{"formula": "α-tin", "case": "under an applied pressure of 4 GPa", "xc": "PBE", "remark": "without LO-TO splitting", "highest Γ-point phonon frequency [cm⁻¹]": 196, "observed": "Sn (diamond cubic (alpha-Sn), Fd-3m): highest zone-centre phonon = 198 cm⁻¹ (film, 300 K, Raman spectroscopy)"}
{"formula": "hafnium tantalum carbide (HfTa2C3)", "sg": "P-3m1", "xc": "r2SCAN", "E_f [eV/atom]": -0.91}
{"formula": "Cu3Au-type Pt3Sn", "case": "biaxially strained by +2% in the (001) plane", "xc": "r2SCAN", "ρ_calc [g/cc]": 17.67, "mean nearest-neighbour distance [angstrom]": 2.840, "min. Sn–1NN distance [angstrom]": 2.840, "longest center-to-vertex distance in the Sn coordination polyhedron [angstrom]": 2.903, "strain along the (001) plane normal [%]": -2.505}
{"formula": "AlB2-type lutetium diboride", "xc": "PBEsol", "volume [Å^3/atom]": 10.9, "observed": "volume = 11.26 Å³/atom (diffraction)"}
{"formula": "C15 YIr2", "sg": "Fd-3m", "xc": "r2SCAN", "average DOS within approximately ±0.2 eV of the Fermi level [states/eV per atom]": 0.559}
{"formula": "β-lithium aluminide", "case": "uniaxially strained by -1.5% along [111]", "xc": "PBEsol", "volume [Å^3/atom]": 15.6}
{"formula": "KAlSi", "sg": "F-43m", "xc": "PET-OMat-S (machine-learned potential)", "volume [Å^3/atom]": 25.8}
{"formula": "chalcopyrite lithium gallium telluride", "sg": "I-42d", "xc": "PBEsol", "theoretical minimum direct energy gap [eV]": 1.729, "observed": "band gap = 2.41 eV (chalcopyrite, single crystal, 298 K)"}
{"formula": "Ag3Ir intermetallic", "sg": "Pm-3m", "xc": "WC", "average DOS within approximately ±0.4 eV of the Fermi level [states/eV per atom]": 0.744}
{"formula": "chalcopyrite lithium indium telluride", "xc": "PBEsol", "volume [Å^3/atom]": 32.4}
{"formula": "GaBP2", "sg": "P-4m2", "case": "biaxially strained by +2% in the (001) plane", "xc": "HSE06@PBE", "theoretical minimum direct energy gap [eV]": 1.410}
{"formula": "CaScGeH", "sg": "P-6m2", "xc": "PBEsol", "Debye temperature (elastic) [K]": 343.9}